AgZnGa (space group P3m1), (11-20) surface, 8.8 Å film by HSE06 hybrid DFT => calculated VBM–CBM gap 0.00 eV
CsAuClF2 (space group C2/m, monoclinic), (010) face, slab thickness = 9.8 Å by r2SCAN+SOC => calculated VBM–CBM gap 1.16 eV
Sr3Ca3Sn10 (space group C2) by LAK => calculated VBM–CBM gap 0.00 eV
Nb4InTe4Se4 (space group F-43m, cubic) by HSE06 hybrid DFT => calculated VBM–CBM gap 0.00 eV
NaBeP (space group P4/nmm), (100) surface, 11.2 Å film by N12-SX => calculated VBM–CBM gap 2.07 eV
Mg3Y2Cu (space group P63/mmc, hexagonal), (10-10) face, slab thickness = 10.2 Å by HSE06 hybrid DFT => calculated VBM–CBM gap 0.00 eV
Ti3TaMo8 (space group Immm) by SG4 => calculated VBM–CBM gap 0.00 eV
La2Ni2Zn (space group Immm, orthorhombic), (100) face, slab thickness = 4.3 Å by GGA-PBEsol => calculated VBM–CBM gap 0.00 eV
Zr3Ir (space group Pm-3n, cubic) by HSE06 hybrid DFT => calculated VBM–CBM gap 0.00 eV [measured: Zr3Ir (I-42m): band gap = 0 eV (a metal, no gap)]
CaMgGe (space group P4/nmm) by HSE06 hybrid DFT => calculated VBM–CBM gap 0.49 eV
LaPdIn2 (space group Cmcm) by r2SCAN meta-GGA => calculated VBM–CBM gap 0.00 eV
HgSnS (space group P3m1), (11-20) surface, 9.9 Å film by LAK => calculated VBM–CBM gap 1.37 eV
Hf4NiSn (space group P4/mcc), (101) surface, 6.3 Å film by GGA-PBEsol => calculated VBM–CBM gap 0.00 eV
Ni2AuIn4 (space group R-3m, rhombohedral), (10-11) face, slab thickness = 3.6 Å by HSE12s => calculated VBM–CBM gap 0.00 eV
Sc3NiZn2 (space group P2/m) by r2SCAN meta-GGA => calculated VBM–CBM gap 0.00 eV
Lu4SnGeTe2 (space group I-4, tetragonal) by HSE06 hybrid DFT => calculated VBM–CBM gap 0.78 eV
ZrNbSn (space group I4/mmm, tetragonal), (001) face, slab thickness = 15.4 Å by r2SCAN+D3(BJ)-ATM => calculated VBM–CBM gap 0.00 eV
D019 Fe3Ga, (10-10) face, slab thickness = 4.4 Å by r2SCAN meta-GGA => calculated VBM–CBM gap 0.00 eV
LaH2Cl (space group C2/m, monoclinic) by r2SCANh => calculated VBM–CBM gap 3.28 eV
thallium bromide (space group P63/mmc, hexagonal), (11-20) face, slab thickness = 11.2 Å by HSE06 hybrid DFT => calculated VBM–CBM gap 2.99 eV [measured: bulk TlBr (CsCl type, Pm-3m): band gap = 2.68 eV (indirect)]
CdHgSeTe (space group Pmc21, orthorhombic) by DFT-LDA => calculated VBM–CBM gap 0.00 eV
CdGePAs (space group Cc, monoclinic), (010) face, slab thickness = 16.5 Å by r2SCAN meta-GGA => calculated VBM–CBM gap 0.93 eV
ordered InP0.8As0.2 (space group R-3m, rhombohedral) by HSE06 hybrid DFT => calculated VBM–CBM gap 0.00 eV
SnSi8C (space group Cm, monoclinic) by rVV10 => calculated VBM–CBM gap 0.00 eV
IrCuO4 (space group I41md, tetragonal) by HISS => calculated VBM–CBM gap 0.00 eV
Sr4Ga2SiGeN2 (space group Pm, monoclinic) by HSE06 hybrid DFT => calculated VBM–CBM gap 0.55 eV
Tl2ZnF4 (space group I4/mmm, tetragonal), (100) face, slab thickness = 4.1 Å by DFT-LDA => calculated VBM–CBM gap 3.91 eV
LaScRhSi2 (space group I-4m2, tetragonal), (100) face, slab thickness = 6.2 Å by GGA-PBEsol => calculated VBM–CBM gap 0.00 eV
Pb4SnS4Te (space group R3m, rhombohedral), (11-20) face, slab thickness = 6.3 Å by DFT-LDA (remark: doubtful: the cells may differ in a second way, such as a distortion that only some of them made, so their differences needn't come from the stated change) => calculated VBM–CBM gap 0.66 eV
MgZr2N3 (space group Pnma, orthorhombic) by HSE06 hybrid DFT => calculated VBM–CBM gap 0.00 eV
Sr2MoWO8 (space group I-4m2, tetragonal) by rSCAN => calculated VBM–CBM gap 4.64 eV
Ti5Cu (space group Cmmm, orthorhombic), (100) face, slab thickness = 4.0 Å by HSE06 hybrid DFT => calculated VBM–CBM gap 0.00 eV